AgAlS₂ (silver aluminum sulfide) (space group P3m1, no. 156) / HSE06 / calculated smallest valence-to-conduction band separation at the same k-point: 2.94 eV / calculated band gap with SOC: 2.84 eV [experiment: AgAlS2 (I-42d): band gap = 3.13 eV (single crystal, room-temperature gap)]
delafossite CuScO2 (space group R-3m) / HSE06 / calculated smallest valence-to-conduction band separation at the same k-point: 3.64 eV [experiment: optical gap = 3.88 eV (3-layer polytype, powder, UV-vis absorption spectra)]
AgCuZrTe₃ (space group C2/m, no. 12) / HSE06 / calculated smallest valence-to-conduction band separation at the same k-point: 0.85 eV / calculated band gap with SOC: 0.56 eV
SrCu2GeS4 (space group I-42m) / HSE06 / calculated smallest valence-to-conduction band separation at the same k-point: 2.10 eV / crystallographic density Dx: 4.17 g/cm^3 / energy above the convex hull of competing phases: 36 meV/atom [experiment: SrCu2GeS4 (trigonal): density = 4 g/cm³ (directly measured, not X-ray)]